Simulation summary

- orthorhombic AlCuNi in Imma: HSE volume 12.5 Å³ per atom
- HfTi4C4P in I4/mmm: r²SCAN volume 12.0 Å³ per atom
- tetragonal Ga2Co2Ca in I4/mmm: MS0 volume 16.2 Å³ per atom
- tetragonal Cr4Ta5 in I4/mmm, -1% (110) biaxial strain: r²SCAN volume 15.0 Å³ per atom
- rhombohedral AlGa4N2As3 in R3m, at 15 gigapascals: r²SCAN volume 15.7 Å³ per atom
- cubic C4H12Br4FeAs in F-43m, at 2 gigapascals: rVV10 volume 13.1 Å³ per atom
- tetragonal Hg4CoY5 in P4/mmm, at 1 gigapascals: PET-OMat-S (machine-learned potential) volume 24.1 Å³ per atom
- rhombohedral TiCuNS in R-3m: GGA-PBEsol volume 12.5 Å³ per atom
- Ti2CoPtSi2 in R3m: r²SCAN volume 15.8 Å³ per atom
- trigonal Hg4MgS5 in P3m1, P3m1-ordered, unlike-pair fraction 20%: r²SCAN volume 25.5 Å³ per atom
- gray As: HSE06+D3(BJ) volume 20.2 Å³ per atom [observed: volume = 21.30 Å³/atom (4 K, diffraction)]
- hexagonal Ir5Ca in P6/mmm: PET-OMat-S (machine-learned potential) volume 17.6 Å³ per atom
- monoclinic Zr4PSe5 in C2/m, +2.4% (001) biaxial strain: PET-OMat-S (machine-learned potential) volume 24.0 Å³ per atom
- tetragonal CsBH2F2 in P-4m2, Pmm2-ordered, unlike-pair fraction 0%: r²SCAN volume 17.8 Å³ per atom
- tetragonal ZrHfSr3O7 in I4mm: GGA-PBEsol volume 14.6 Å³ per atom
- trigonal PtAgB in P-3m1, -1% [11-20] uniaxial strain: GGA-PBEsol volume 13.0 Å³ per atom
- triclinic C5H9NO3S in P1, at 3 gigapascals: PET-OMat-S+D3(BJ) (machine-learned potential) volume 7.9 Å³ per atom [observed: C5H9NO3S (P1) at ambient pressure: volume = 9.70 Å³/atom (298 K, diffraction)]
- cubic In7Te in Fm-3m, -1.5% [110] uniaxial strain: GGA-PBEsol (remark: doubtful: the k-mesh, or the interpolation on it, may be too coarse) volume 26.5 Å³ per atom
- TiWPtSi3 in Amm2: r²SCAN volume 14.5 Å³ per atom
- trigonal PbScIO6 in P312: WC volume 15.0 Å³ per atom
- MgSnSi2O6 in R-3, R3 order with 25% unlike pairs: r2SCAN+rVV10 volume 11.0 Å³ per atom
- cubic AlRhIrMg in F-43m, +3% (001) biaxial strain: optB88-vdW volume 14.9 Å³ per atom
- cubic Pd3Ir in Pm-3m: GGA-PBEsol volume 14.4 Å³ per atom
- rhombohedral IrAsF6 in R-3: r²SCAN volume 13.1 Å³ per atom
- cubic Ni3S4 in Fd-3m, at 12 gigapascals: r²SCAN volume 13.7 Å³ per atom [observed: Ni3S4 (Fd-3m) at ambient pressure: volume = 16.05 Å³/atom (diffraction)]
- trigonal ZnCd3S3Te in P3m1, at 4 gigapascals: GGA-PBEsol volume 23.8 Å³ per atom
- monoclinic VMgO2 in C2/m: MS-PBEl volume 9.8 Å³ per atom
- CaAgZnSi2 in F222, I-4m2 order: r²SCAN volume 18.4 Å³ per atom
- orthorhombic AlSc2YN4 in Pmmm: r²SCAN volume 11.5 Å³ per atom
- hexagonal GdH3 in P63/mmc, +1% (0001) biaxial strain: GGA-PBEsol volume 9.8 Å³ per atom [observed: unstrained GdH3 (P-3c1): volume = 10.13 Å³/atom (diffraction)]
- orthorhombic SnPb2C2 in Imm2: r2SCAN+rVV10 volume 21.2 Å³ per atom
- trigonal Nb2V2CN in P3m1: GGA-PBEsol volume 12.1 Å³ per atom